[GGA-PBEsol] rhombohedral Lu₂C₃N₆ (R-3c), -0.8% uniaxial strain along [1-100] (remark: without LO-TO splitting): top zone-centre optical mode = 2246 cm-1 [lab value: unstrained Lu2C3N6 (R-3c): highest zone-centre phonon 2080 cm⁻¹ (infrared)]